DFT results

We ran HSE06@PBE on Sb2Se3 (Pnma, No. 62) (-4.5% [001] uniaxial strain) and found that its calculated electronic band gap is 0.99 eV. Experiment gives unstrained Sb2Se3 (orthorhombic, Pnma) a band gap of 1.2 eV (0 K, approximate).
When Ir5Sn7 (I4mm, No. 107) is calculated with LAK (remark: doubtful: it includes the strain energy of another functional's geometry), the ΔE_f is -0.25 eV atom⁻¹.
We ran DFT-PBEsol on face-centered cubic Ta and found that its electronic density of states near the Fermi level (within about 0.2 eV) is 1.175 states/eV per atom, its mean Fermi velocity ⟨v_F⟩ is 5.872 10⁵ m/s and its E − E_bcc is 271.3 meV per atom.
When In5AlP4As2 (Cm, No. 8) is calculated with DFT-PBEsol, the mean bond length between the In site and its 4 nearest neighbours is 2.569 angstrom.
When In2Al5AsSb4P2 (Cm, No. 8) (-0.5% [100] uniaxial strain) is calculated with DFT-PBEsol, the hole effective mass (harmonic mean over directions) is 0.273 mₑ, the E_strain is 0.119 meV per atom and the uniaxial stress σ (positive in tension) is -0.285 GPa.
When Al4TeSeS2 (P3m1) (+1.5% uniaxial strain along [1-100], other dimensions held) is calculated with HSE06+D3(BJ), the calculated electronic band gap is 1.01 eV.
We ran PET-MAD-S 1.6 (machine-learned potential) on Ge5HfN8 (I-4) (remark: doubtful: the cell is unstable against strain in DFT) and found that its shear modulus (VRH average) is 70.73 GPa, its Young's modulus E in the Hill approximation is 188.4 GPa, its C11 is 237.8 GPa, its C12 is 188.8 GPa, its C13 is 153.4 GPa and its C33 is 225.0 GPa.
We ran DFT (r2SCAN) on InN (biaxially strained by -4.5% in the (10-10) plane) and found that its E_strain is 45.92 meV per atom and its average in-plane normal stress (+ tensile, − compressive) is -10.27 GPa.
When Mn3Ge (Pm-3n, No. 223) (+2% strain along the [001] axis, no transverse cell relaxation) is calculated with DFT-PBEsol, the mean nearest-neighbor separation is 2.308 angstrom, the minimum distance from Mn to its nearest neighbors is 2.225 angstrom and the maximum distance from Mn to its first-shell neighbors is 2.778 angstrom.
We ran DFT-PBEsol on a sheet of MoSe2 (+1% uniaxial strain along a shortest lattice vector, other dimensions held) and found that its lowest zone-center optical phonon frequency (negative if imaginary) is 167.1 cm⁻¹.
We ran DFT (r2SCAN) on Fe2BSb (P2_1, No. 4) and found that its electronic density of states near the Fermi level (within about 0.2 eV) is 0.434 states/eV per atom, its spin polarization around the Fermi energy is -43.47 % and its highest spin moment of any atom is 2.635 Bohr magnetons.
When ilmenite NaSbO3 (biaxially strained by -0.5% in the (0001) plane) is calculated with DFT (LDA) (remark: doubtful), the hole effective mass (harmonic mean over directions) is 4.600 mₑ.
We ran SCAN on A15 Mo3Si (Pm-3n, No. 223) and found that its V/N is 14.5 Å3/atom. Measurements on it find a volume of 14.64 Å³/atom (diffraction).
When baddeleyite (ZrO2) (under 7.5 GPa pressure) is calculated with DFT-PBEsol, the ε(0) is 19.4. Experimentally, ZrO2 (monoclinic, P21/c) at ambient pressure has a static permittivity of 25.
We ran PET-OMat-S (machine-learned potential) on TiGeSi (Fdd2, No. 43) (biaxially strained by +1.6% in the (001) plane) and found that its E_strain is 7.991 meV per atom and its average in-plane normal stress (+ tensile, − compressive) is 5.079 GPa.
When ordered InP0.5Sb0.5 (P-4m2, No. 115) is calculated with PET-OMAD-S (machine-learned potential), the C44 is 29.11 GPa, the Poisson's ratio ν_H in the Hill approximation is 0.305, the empirically predicted hardness H_V is 3.472 GPa, the longitudinal wave speed c_L in a polycrystal is 3.914 km s⁻¹, the polycrystalline transverse sound velocity is 2.075 km s⁻¹ and the Debye temperature derived from elastic moduli is 222.9 K.